Calculated properties

orthorhombic Ag1 Co1 Cu2 (space group Pmm2), -1.6% uniaxial strain along [001]
functional: GGA-PBEsol
cell volume per atom: 12.5 Å^3/atom

Ba2SnTiO6 (space group P4/mmm)
functional: GGA-PBE
remark: doubtful
m$_h$* (harmonic average over directions): 1.287 m₀

cubic Br1 Rb1 (space group F$\bar{4}$3m)
functional: PBE0
calculated E$_{gap}$: 5.90 eV
expt.: Br1 Rb1 (Fm-3m): band gap = 7.5 eV (at an uncertain temperature)

Gd3Sm2Si10 (space group P6/mmm)
functional: PBE+U
length of lattice vector a: 4.098 Å
c-axis lattice parameter: 20.41 Å

tetragonal Mo1 O9 Re2 (space group P4/mmm), +2% biaxial strain in the (100) plane, other dimensions held
functional: GGA-PBEsol
average nearest-neighbor distance: 1.898 Å
minimum distance from Mo to its nearest neighbors: 1.886 Å
maximum first-shell Mo–neighbour separation r$_{max}$: 1.967 Å

cubic BaSnO$_3$ (space group Pm$\bar{3}$m), -1% uniaxial strain along [001]
functional: rigid-ion Morse (force field)
cell volume per atom: 14.0 Å^3/atom
expt.: unstrained BaSnO3 (Pm-3m): volume = 13.87 Å³/atom (diffraction)

omega-phase Nb
functional: GGA-PBE
cell volume per atom: 18.5 Å^3/atom
expt.: Nb (Im-3m): volume = 18.07 Å³/atom (diffraction)

trigonal Se3 Ta1 Te1 W1 (space group P3m1)
functional: rev-vdW-DF2
E$_{form}$: -0.51 eV atom⁻¹

Nb2C (space group P-3m1)
functional: PET-OMat-S (machine-learned potential)
cell volume per atom: 14.3 Å^3/atom

Fe3Co2Ni (space group Cmmm), -1% uniaxial strain along [010]
functional: GGA-PBE
cell volume per atom: 11.4 Å^3/atom

tetragonal Nb1 P1 (space group I4$_1$md)
functional: GGA-PBEsol
length of lattice vector a: 3.319 Å
c-axis lattice parameter: 11.28 Å
crystallographic density D$_x$: 6.621 g/cm^3
average nearest-neighbor distance: 2.517 Å
minimum distance from P to its nearest neighbors: 2.517 Å
maximum first-shell P–neighbour separation r$_{max}$: 2.523 Å
expt.: a = 3.325, c = 11.38 Å (Nb1 P1 type, room-temperature phase), density = 6.5 g/cm³ (tetragonal, 298 K)

monoclinic Al1 In3 N6 Sc2 (space group Pm)
functional: GGA-PBEsol
cell volume per atom: 11.5 Å^3/atom

orthorhombic K1 O6 Sc1 Ti2 (space group Amm2)
functional: GGA-PBE
m$_h$* (harmonic average over directions): 1.721 m₀

Sb2 Se1 Te2, sheet
functional: PW91
electron affinity χ: 4.46 eV

tetragonal Nd2 O6 V1 Zn1 (space group P4/mmm)
functional: GGA-PBEsol
cell volume per atom: 11.4 Å^3/atom

hexagonal Ni1 Ti1 Tl1 (space group P$\bar{6}$2m)
functional: GGA-PBEsol
cell volume per atom: 15.9 Å^3/atom

monoclinic ordered GeS$_{0.5}$Se$_{0.5}$ (space group P2$_1$/m), -2.4% uniaxial strain along [100], other dimensions held
functional: GGA-PBEsol
m$_h$* (harmonic average over directions): 0.375 m₀

cubic B1 Fe3 Ga1 (space group Pm$\bar{3}$m), spins ferromagnetic
functional: GGA-PBE
density of states within about 0.4 eV of the Fermi energy: 0.916 states/eV per atom
degree of spin polarisation around E$_F$: -49.17 %
maximum atom-resolved spin moment: 1.625 μ_B

monoclinic Pt3 Si8 Ti5 (space group Pm)
functional: rev-vdW-DF2
density of states within about 0.4 eV of the Fermi energy: 0.508 states/eV per atom

tetragonal Mo1 N4 Ti1 Zr2 (space group I$\bar{4}$m2), +1% biaxial strain in the (001) plane
functional: r²SCAN
out-of-plane strain normal to (001): -0.417 %

tetragonal Mo2 Nb1 Si8 W1 (space group I$\bar{4}$m2)
functional: GGA-PBEsol
cell volume per atom: 13.6 Å^3/atom

orthorhombic O6 Si2 Ti1 (space group C222)
functional: GGA-PBE
calculated minimum direct band gap: 4.073 eV

trigonal Ni2 Pd1 (space group P$\bar{3}$m1)
functional: GGA-PBEsol
length of lattice vector a: 2.598 Å
c-axis lattice parameter: 6.158 Å
crystallographic density D$_x$: 10.33 g/cm^3
average nearest-neighbor distance: 2.475 Å

rhombohedral N5 Nb1 Ti4 (space group R$\bar{3}$m)
functional: SevenNet-0 (machine-learned potential)
K$_0$: 277 GPa